Computed values

Within r²SCAN, a Nb<sub>Ti</sub> center in ordered Ba<sub>0.5</sub>Sr<sub>0.5</sub>TiO<sub>3</sub> (Amm2, #38) (substituted fraction x = 1/8) is found to have a calculated widest gap near the Fermi level of 2.283 eV and a calculated gap between filled and empty levels of 0.000 eV. Measurements on Ba0.5Sr0.5TiO3 (alloy, Pm-3m) find a band gap of 3.46 eV (film, optical absorption edge).
SnGe2N4 (Imma) was studied in r2SCANh, where its calculated widest gap near the Fermi level equals 1.867 eV and its calculated gap between filled and empty levels equals 1.867 eV.
cubic perovskite rubidium magnesium trifluoride was studied in PBE0, where its calculated widest gap near the Fermi level equals 10.36 eV and its calculated gap between filled and empty levels equals 10.36 eV.
Within PBEsol, a neutral O vacancy (next to 2 Ti) in Ba2TiO4 (I4/mmm) (35-atom cell) (remark: doubtful: the moment doesn't fit the electron count, so bands are partly filled on this k-mesh) is found to have a calculated widest gap near the Fermi level of 2.130 eV and a calculated gap between filled and empty levels of 0.000 eV.
Within PBE, O substituting for P in a sheet of P (under +0.8% of biaxial strain in its plane, 1 in 32) is found to have a calculated widest gap near the Fermi level of 0.750 eV and a calculated gap between filled and empty levels of 0.000 eV.
Within PBE0@PBE, a neutral Ga-on-Al antisite in Ga3AlAs4 (Cm) (32-atom cell) is found to have a calculated widest gap near the Fermi level of 1.690 eV and a calculated gap between filled and empty levels of 1.690 eV. Experiment gives Ga0.75Al0.25As (alloy, F-43m) a band gap of 1.81 eV (film, 300 K, direct, reflectivity).
C substituting for N (site 2 of 3) in GaAl5N6 (P31m) (16.7% C) was studied in r2SCAN+D4, where its calculated widest gap near the Fermi level equals 2.994 eV and its calculated gap between filled and empty levels equals 0.488 eV.
Within r²SCAN, a neutral V<sub>Na</sub> center (site 1 of 2) in γ-Na<sub>2</sub>Ti<sub>3</sub>Cl<sub>8</sub> (26-atom supercell) is found to have a calculated widest gap near the Fermi level of 0.379 eV and a calculated gap between filled and empty levels of 0.000 eV.
Hg substituting for Al (site 7 of 7) in Al7P2As5 (R3m) (1 in 28) was studied in PBEsol+D3 (remark: doubtful: the moment doesn't fit the electron count, so bands are partly filled on this k-mesh), where its calculated widest gap near the Fermi level equals 0.811 eV and its calculated gap between filled and empty levels equals 0.000 eV.
Within PBE+D3, AlInN2 (R3m) is found to have a calculated widest gap near the Fermi level of 1.007 eV and a calculated gap between filled and empty levels of 1.007 eV. Experimentally, Al0.5In0.5N (alloy, wurtzite, P63mc) has an optical gap of 2.56 eV (film, sputtered on sapphire, degenerate n-type 10^20-10^21 cm-3, Burstein-Moss shifted).
A neutral O<sub>i</sub> center in sodium manganese(III) oxide (P2/c, #13) (32-atom supercell) was studied in HSE06, where its calculated widest gap near the Fermi level equals 3.602 eV, its calculated gap between filled and empty levels equals 3.602 eV, its net spin moment of the cell equals 0.000 μB and its largest spin moment on one atom equals 3.716 μB.
A Eu<sub>La</sub> center in lanthanum oxyselenide (P-3m1, #164) (substituted fraction x = 1/12) was studied in HSE06+D3(BJ)-ATM, where its calculated widest gap near the Fermi level equals 2.036 eV, its calculated gap between filled and empty levels equals 1.258 eV, its net spin moment of the cell equals 6 μB and its largest spin moment on one atom equals 5.927 μB.
Within HSE06@PBE, a neutral Al<sub>In</sub> center in HgInAlTe<sub>4</sub> (I-4, #82) (35-atom supercell) is found to have a calculated widest gap near the Fermi level of 1.740 eV and a calculated gap between filled and empty levels of 1.740 eV.
A P<sub>O</sub> center (site 1 of 3) in ditantalum pentoxide (Cmmm, #65) (with 10% phosphorus) was studied in HSE03, where its calculated widest gap near the Fermi level equals 0.554 eV and its calculated gap between filled and empty levels equals 0.000 eV. Experimentally, undoped Ta2O5 (phase not stated) has a band gap of 3.9 eV.
Within PBEsol, an Al<sub>Zn</sub> center in zinc silicon nitride (R-3m, #166) (substituted fraction x = 1/7) is found to have a calculated widest gap near the Fermi level of 2.185 eV and a calculated gap between filled and empty levels of 0.000 eV.
zinc blende Si<sub>0.5</sub>Ge<sub>0.5</sub> was studied in MS2, where its calculated widest gap near the Fermi level equals 0.961 eV and its calculated gap between filled and empty levels equals 0.961 eV. As measured, Si0.5Ge0.5 (alloy, amorphous) has an optical gap of 1.45 eV (film, hydrogenated a-Si,Ge:H, about 50 at.% Ge, glow discharge, Tauc plot).
Within HSE06, CdAl2SO3 (R-3m) is found to have a calculated widest gap near the Fermi level of 2.977 eV and a calculated gap between filled and empty levels of 2.977 eV.
Within BLYP, a Cl<sub>Se</sub> center in bismuth oxyselenide (I4/mmm, #139) (substituted fraction x = 1/5) is found to have a calculated widest gap near the Fermi level of 0.593 eV and a calculated gap between filled and empty levels of 0.000 eV.
8H-zinc monosulfide was studied in PBE0@PBE, where its calculated widest gap near the Fermi level equals 4.094 eV and its calculated gap between filled and empty levels equals 4.094 eV. In the lab, it shows a band gap of 3.83 eV (8H).
Within PBE0@PBE, an O<sub>F</sub> center in rutile magnesium difluoride (substituted fraction x = 1/16) (remark: doubtful) is found to have a calculated widest gap near the Fermi level of 5.104 eV. Experiment gives undoped MgF2 (P42/mnm) a band gap of 12.4 eV (reflectance).
A N<sub>O</sub> center (site 6 of 6) in TaNbO<sub>5</sub> (P2/m, #10) (with 5% nitrogen) was studied in PBEsol (remark: doubtful: the cell isn't fully relaxed), where its calculated widest gap near the Fermi level equals 1.293 eV and its calculated gap between filled and empty levels equals 0.631 eV.
A N<sub>O</sub> center (site 3 of 3) in silicon(IV) oxide (Ima2, #46) (with 4.17% nitrogen) was studied in HSE06@PBE, where its calculated widest gap near the Fermi level equals 3.549 eV, its calculated gap between filled and empty levels equals 2.807 eV, its net spin moment of the cell equals 1 μB and its largest spin moment on one atom equals 0.279 μB. In experiments on undoped SiO2 (amorphous, fused silica), the band gap is 9.0 eV (298 K).
Pb substituting for Bi in Zr2Co2BiSb (R3m) (1 in 4) was studied in PBE, where its calculated widest gap near the Fermi level equals 0.876 eV and its calculated gap between filled and empty levels equals 0.000 eV.
A neutral H<sub>i</sub> center in ordered Na<sub>0.5</sub>Li<sub>0.5</sub>C (C2, #5) (24-atom supercell) was studied in RPBE (remark: doubtful), where its calculated widest gap near the Fermi level equals 1.604 eV.
Within rev-vdW-DF2, a neutral Mo<sub>Te</sub> center in 2H-molybdenum(IV) telluride (P6<sub>3</sub>/mmc, #194) (biaxial ε<sub>∥</sub> = -2% on (0001), 24 atoms/cell) is found to have a calculated widest gap near the Fermi level of 0.280 eV and a calculated gap between filled and empty levels of 0.000 eV. As measured, undoped MoTe2 (2H, P63/mmc) has a band gap of 1.0 eV (indirect, bulk).
Within r²SCAN, an I<sub>Se</sub> center in ordered PbSe<sub>0.5</sub>Te<sub>0.5</sub> (R-3m, #166) (substituted fraction x = 1/7) is found to have a calculated widest gap near the Fermi level of 0.847 eV and a calculated gap between filled and empty levels of 0.000 eV. Experimentally, undoped PbSe0.5Te0.5 (alloy, Fm-3m) has a band gap of 0.3 eV (300 K, optical gap).
Al4P3As (Amm2) was studied in HSE06@PBE, where its calculated widest gap near the Fermi level equals 2.051 eV and its calculated gap between filled and empty levels equals 2.051 eV.
BiSb3S3Te3 (P1) was studied in PBE+D3(BJ), where its calculated widest gap near the Fermi level equals 0.408 eV and its calculated gap between filled and empty levels equals 0.408 eV.
Within r2SCAN+D3(BJ)-ATM, a neutral Li<sub>i</sub> center in ordered In<sub>0.625</sub>Ga<sub>0.25</sub>Al<sub>0.125</sub>Sb (Amm2, #38) (32-atom supercell) is found to have a calculated widest gap near the Fermi level of 0.233 eV and a calculated gap between filled and empty levels of 0.000 eV.
Within HSE06, a neutral V<sub>Ti</sub> center (site 2 of 3) in ordered Hf<sub>0.25</sub>Ti<sub>0.75</sub>O<sub>2</sub> (P2, #3) (24-atom supercell) is found to have a calculated widest gap near the Fermi level of 1.847 eV and a calculated gap between filled and empty levels of 0.454 eV.
Within PBE0, SnSi3Ge4 (Pmm2) is found to have a calculated widest gap near the Fermi level of 1.396 eV and a calculated gap between filled and empty levels of 1.396 eV.
Within PBE0, TiSiC<sub>2</sub> (P3m1, #156) (ε<sub>biaxial</sub> = -1.5%, strain plane (0001) in the ordered-cell basis) is found to have a calculated widest gap near the Fermi level of 2.527 eV and a calculated gap between filled and empty levels of 2.527 eV.